Computed values

monoclinic Cs2Cd2SPo2 (C2/m, monoclinic), +1% [001] uniaxial strain
functional: mBEEF
theoretical smallest direct gap: 1.375 eV

orthorhombic Ga3AlAs2Sb2 (Cmm2, orthorhombic)
functional: HISS
theoretical smallest direct gap: 1.097 eV

rhombohedral B5P2As2Sb (R3m, rhombohedral)
functional: PBE0
theoretical smallest direct gap: 3.201 eV

orthorhombic H2HgNCl (Pmma, orthorhombic)
functional: DD-r2SCANH
theoretical smallest direct gap: 5.097 eV

YNbO4 (C2/m)
functional: r²SCAN
theoretical smallest direct gap: 4.347 eV
lab value: YNbO4 (monoclinic fergusonite, C2/c): band gap 4.55 eV (powder, UV-vis diffuse reflectance)

tetragonal PbTiO3 (P4mm), +1% uniaxial strain along [100]
functional: DD-r2SCANH
theoretical smallest direct gap: 4.369 eV

orthorhombic scandium gallium aluminum nitride ScGa2AlN4 (Pmm2, orthorhombic)
functional: HSE06
theoretical smallest direct gap: 3.960 eV

Cs2WO4 (I-42m)
functional: WC
theoretical smallest direct gap: 4.405 eV